Within r2SCAN shifted to the HSE06 gap, cesium strontium plutonium oxide (Cs4SrPu3O12) (Im-3m) is found to have a refractive index at long wavelengths of 2.31, an electronic permittivity of 5.32, a refractive index at 589 nm of 3.40, an onset of direct absorption at 1 per μm of 2.06 eV, a calculated onset above band gap of 0.21 eV and an onset of direct absorption at 10 per μm of 2.09 eV.
Within r2SCAN+rVV10 shifted to the HSE06 gap, Be2(BO3)(OH)·H2O (P1) is found to have a refractive index at 589 nm (along c) of 1.49, a refractive index at 589 nm (perpendicular to the ac plane) of 1.56 and a refractive index at 589 nm (along a) of 1.58. When Be2(BO3)(OH)(H2O) (berborite) is measured, the refractive index is 1.58 (at 589 nm, in the basal plane). When Be2BH3O5 (P3c1) is measured, the refractive index is 1.4884 (at 589 nm, along c).
Within HSE06, KFeCr2O8 (C2/m) is found to have a calculated least direct gap of 3.14 eV.
Within r2SCAN, CaEu(CN2)Br2 (Cm) is found to have an other spins edge below the valence band top of 3.29 eV and an other spins edge above the conduction band bottom of 0.27 eV.
intermetallic Sc6PtAg5 (Immm) was studied in r2SCAN, where its states at Fermi level with spin-orbit coupling equals 0.67 per eV per atom.
Within r2SCAN+U, Li4MnSiO6 (C2) is found to have an energy above hull of 35 meV/atom and a density of 3.63 g/cm³.
potassium technetium hydride (K3TcH8) (I-42m) was studied in r2SCAN, where its hole mass (in the ab plane) equals 10 m_e and its hole mass (along c) equals 45 m_e.
potassium barium osmium oxide (K2BaOsO5) (Immm) was studied in r2SCAN, where its largest spin moment within a sphere equals 0.73 μB.